Calculated properties

Task: estimate the HSE06 result for Sc₆TeO₁₂ (R3̄) (under an applied pressure of 4 GPa).
Answer: theoretical minimum vertical band gap 5.656 eV and median optical transition energy 10.54 eV

Q: What does AK13 give for ZrMnO4 (P21/c)?
A: The theoretical minimum vertical band gap is 1.271 eV.

Q: What does HSE06 give for Ba₃Ti₂O₃S₄ (P6₃)?
A: The theoretical minimum vertical band gap is 2.096 eV.

Q: What does vdW-DF-cx give for ordered Mg₀.₂₅Zn₀.₇₅Se (P3m1) (using the MgZn₃S₄ cell parameters)?
A: The theoretical minimum vertical band gap is 2.204 eV.

Task: estimate the r2SCAN result for BiOF (R-3m).
Answer: theoretical minimum vertical band gap 3.684 eV
In experiments on BiOF (P4/nmm), the band gap is 3.4 eV.

Task: estimate the TPSS result for Sr2SH2 (P-3m1) (+4.5% shear strain between [1-100] and [0001]).
Answer: theoretical minimum vertical band gap 3.238 eV

Task: estimate the RS-DDH result for C₆H₄F₄Br₂N₂ (P1̄).
Answer: theoretical minimum vertical band gap 6.844 eV

Task: estimate the GLLB-SC result for cinnabar (mercury sulfide).
Answer: theoretical minimum vertical band gap 2.902 eV
In experiments on it, the band gap is 2.0 eV (red form).

Q: What does HSE06 give for SrHOCl (P6₃mc) (+1.5% biaxial strain parallel to (112̄0))?
A: The theoretical minimum vertical band gap is 6.460 eV, the hole effective mass (harmonic mean over directions) is 1.858 m_e, the strain energy E_s is 1.409 meV atom⁻¹ and the direction-averaged in-plane stress σ_ip (positive for tension) is 0.913 GPa.

Task: estimate the HSE06+D3 result for CHN (I4mm) (under an applied pressure of 4 GPa).
Answer: theoretical minimum vertical band gap 7.673 eV

Q: What does HSE06@PBE give for ordered RuGe₀.₅Si₀.₅ (P2₁)?
A: The theoretical minimum vertical band gap is 0.429 eV.
Experimentally, RuGe0.5Si0.5 (alloy, P213) has a band gap of 0.2 eV (electrical transport).

Q: What does SCAN give for Ca₄Ti₃O₁₀ (I4/mmm) (under an applied pressure of 5 GPa)?
A: The theoretical minimum vertical band gap is 2.821 eV.

Q: What does LAK give for C₁₀H₄F₃NO₂S (P2₁/c) (under an applied pressure of 6 GPa)?
A: The theoretical minimum vertical band gap is 2.911 eV.

Task: estimate the HSEsol result for Sr₂GeO₄ (strontium orthogermanate) (Fddd) (+1.6% axial strain in the [100] direction).
Answer: theoretical minimum vertical band gap 5.152 eV

Q: What does HSE06 give for Li₂MoTe₄ (I4̄2m)?
A: The theoretical minimum vertical band gap is 1.167 eV.

Task: estimate the B3LYP result for Pb₅SnS₃Te₃ (P3m1) (+1.2% axial strain in the [0001] direction).
Answer: theoretical minimum vertical band gap 1.250 eV

Task: estimate the mBEEF result for Ag₃POS₃ (Cm).
Answer: theoretical minimum vertical band gap 1.996 eV

Task: estimate the LMBJ result for ordered GaSe₀.₅S₀.₅ (Cm) (-3% strain along [100], no Poisson relaxation).
Answer: theoretical minimum vertical band gap 2.650 eV

Task: estimate the HSE06 result for NaAu₃ZrTe₄ (P4̄2m) (-1.2% biaxial strain parallel to (100)).
Answer: theoretical minimum vertical band gap 1.431 eV, hole effective mass (harmonic mean over directions) 0.524 m_e, strain energy E_s 1.757 meV atom⁻¹ and direction-averaged in-plane stress σ_ip (positive for tension) -0.772 GPa

Task: estimate the r²SCANh result for Ba₂TlSbO₆ (Fm3̄m) ((001) in-plane biaxial strain of -4.5%, no out-of-plane cell relaxation).
Answer: theoretical minimum vertical band gap 1.812 eV

Q: What does LDA give for WSBr4 (P-1)?
A: The theoretical minimum vertical band gap is 1.227 eV.

Q: What does HSE06@PBE give for BaPbHf₂O₆ (Pmm2) (shear strain of +6.75% between the [001] and [010] directions)?
A: The theoretical minimum vertical band gap is 4.946 eV.

Q: What does B3PW91 give for stannite copper zinc silicon sulfide (I4̄2m)?
A: The theoretical minimum vertical band gap is 2.869 eV.
Measurements on Cu2ZnSiS4 (wurtz-stannite, Pmn21) find a smallest direct gap of 3.39 eV (single crystal, E perpendicular to c, extrapolated to 0 K, piezoreflectance).

Q: What does r²SCAN+D3(BJ) give for C5H3BrOS (P21/c)?
A: The theoretical minimum vertical band gap is 2.905 eV.